Computed values

| crystal | space group | case | functional | remark | calculated band gap [eV] | experimental value |
|---|---|---|---|---|---|---|
| InB5P6 | Amm2 | - | PBE+D2 | - | 0.00 | - |
| WRuIr<sub>2</sub>O<sub>8</sub> | Pmmm | - | LAK | - | 0.00 | - |
| Ta<sub>3</sub>NbCr<sub>2</sub>N<sub>6</sub> | Pm | magnetic ordering: ferromagnetic | vdW-DF-C09 | - | 0.00 | - |
| ZrCo<sub>3</sub>B<sub>2</sub> | P6/mmm | - | r2SCAN meta-GGA | - | 0.00 | - |
| orthorhombic perovskite BaPbO<sub>3</sub> | - | -0.5% uniaxial deformation along [100] | r2SCAN meta-GGA | - | 0.29 | - |
| InNbS<sub>4</sub> | - | sheet | HSEsol | - | 0.68 | - |
| CSi<sub>5</sub> | P3m1 | under 3 GPa pressure | revTPSS | - | 0.00 | - |
| Hf3ZrS8 | I-42m | - | HSE06@PBE | - | 2.06 | - |
| MgO | Fm-3m | - | PBE0@PBE | - | 7.31 | band gap = 8.0 eV (rock-salt, approximate value) |
| Tl6SeO6 | R-3 | - | HSE06@PBE | - | 2.34 | - |
| 4H-Ge | P63/mmc | -1.2% biaxial strain in the (0001) plane | DFT (PBEsol) | - | 0.00 | - |
| hexagonal InN | - | - | HSE06 hybrid DFT | - | 0.75 | band gap = 0.69 eV (wurtzite, 0 K) |
| KLa<sub>2</sub>TaO<sub>6</sub> | P2<sub>1</sub>/c | - | DFT (PBE) | - | 4.18 | - |
| Ni6BSi2 | P-62m | -0.5% biaxial strain in the (0001) plane | PBE+D2 | - | 0.00 | - |
| Sn3GeSe4 | I4/mmm | - | HSE06 hybrid DFT | - | 0.00 | - |
| Mn<sub>2</sub>P | P-62m | - | LAK | - | 0.00 | band gap = 0 eV (a metal, no gap) |
| Li<sub>3</sub>Cl<sub>2</sub>F | I4/mmm | - | DFT (PBEsol) | - | 6.05 | - |
| Sc<sub>2</sub>O<sub>2</sub>Te | I4/mmm | - | DFT-LDA | doubtful: the gap is so narrow that the bands may be crossed or inverted | 0.11 | - |
| CrMoO<sub>6</sub> | - | sheet | DFT (PBE) | doubtful | 1.32 | - |
| Ge<sub>3</sub>S<sub>2</sub>Se | I4/mmm | - | HSE06@PBE | doubtful: the step to a band edge, which was taken from another method's bands, may not hold here | 0.00 | - |
| CaZnCl<sub>4</sub> | - | sheet, constrained to the CaCdCl<sub>4</sub> lattice | HSE06@PBE | - | 5.13 | - |
| hexagonal GeO<sub>2</sub> | - | - | HSE06@PBE | - | 5.29 | band gap = 6.6 eV (hexagonal, quartz type) |
| HfZrGe<sub>2</sub>O<sub>8</sub> | P2 | +3.38% [010]/[001] shear strain | DFT (PBEsol) | - | 3.14 | - |
| HfZrO<sub>4</sub> | Pmmn | (001) biaxial strain, ε = +0.8% | HSE06@PBE | - | 6.09 | - |